First-principles data

FePO4 (iron phosphate) (Cmcm, orthorhombic) by r2SCAN -> density 3.876 g/cm³, mean distance to the nearest neighbour 1.596 Å, lattice constant a 5.242 Å, lattice constant b 7.805 Å, lattice constant c 6.317 Å, shortest distance from Fe to another atom 1.910 Å; vs measured: density 3.84 g/cm³ (ε, metastable high-pressure polymorph), a = 5.231, b = 7.774, c = 6.333 Å (neutron powder diffraction, on the paper's own axes)
Ni3Co3Mn2 (P-4m2, tetragonal), +2% uniaxial deformation along [001], cell otherwise fixed by PBE -> mean distance to the nearest neighbour 2.509 Å, shortest distance from Ni to its first shell of neighbours 2.517 Å, longest distance from Ni to its first shell of neighbours 2.540 Å
NiCoO4, free-standing 2D crystal, uniaxially strained by +1% along a shortest lattice vector by HSE06 -> net magnetic moment 0.17 μB/atom
MoZrLi2O4 (P-6m2, hexagonal), (0001) biaxial strain, ε = -1.5% by PBEsol (remark: doubtful) -> strain normal to the (0001) plane 0.817 %
AlBN2 (P3m1, trigonal), (0001) plane strained biaxially by -2.4%, remaining dimensions unchanged by GW (G0W0@PBEsol) -> calculated smallest direct gap 6.888 eV
TmEuB12 (P4/mmm) by PBE+U -> formation energy -0.41 eV/atom
MoSeS (P-3m1), +0.8% biaxial strain in the (0001) plane by GLLB-SC -> calculated band gap 0.65 eV; vs measured: MoSeS (P3m1): optical gap 1.78 eV (film, 1 layer, 0 K, photoluminescence of the neutral exciton)
CoRh (Pm-3m, cubic) by PBEsol (remark: doubtful: it includes the strain energy of another functional's geometry) -> energy relative to the P-6m2 structure 154.1 meV/atom
ZnHg2Te3 (I-4m2, tetragonal) by PBEsol (remark: doubtful) -> elastic constant C44 23.55 GPa, Poisson's ratio (Hill average) 0.340, longitudinal speed of sound in a polycrystal 3.005 km/s, transverse speed of sound in a polycrystal 1.481 km/s, elastic Debye temperature 155.5 K
Ca3AsSb (Pmm2, orthorhombic), (001) biaxial strain, ε = +2% by RPBE (remark: doubtful) -> hole mass (harmonic mean over directions) 0.788 m_e
CoMnS2 (R-3m, rhombohedral), uniaxially strained by +1% along [0001] by PBEsol -> net magnetic moment 1.10 μB/atom
CuNa2F4 (P21/c, monoclinic), uniaxially strained by +3% along [010] by PBE -> longest distance from Na to its first shell of neighbours 2.812 Å, mean transverse strain -0.971 %
ZrNbSrBaO6 (Pmmm, orthorhombic) by SevenNet-0 (machine-learned potential) -> volume 14.5 Å³/atom
CsCl (cesium chloride) (Pm-3m, cubic), with the lattice vectors of CsBr by GW (G0W0@LDA) -> calculated smallest direct gap 7.049 eV; vs measured: unstrained CsCl (CsCl type, Pm-3m): band gap 8.3 eV (mostly low-temperature values)
CrMo2N3 (Cmc21, orthorhombic) by r2SCAN -> volume 9.4 Å³/atom
Ga2Sc5N7 (R-3m, rhombohedral), (0001) biaxial strain, ε = +0.5% by PBE -> mean electron effective mass 0.39 m_e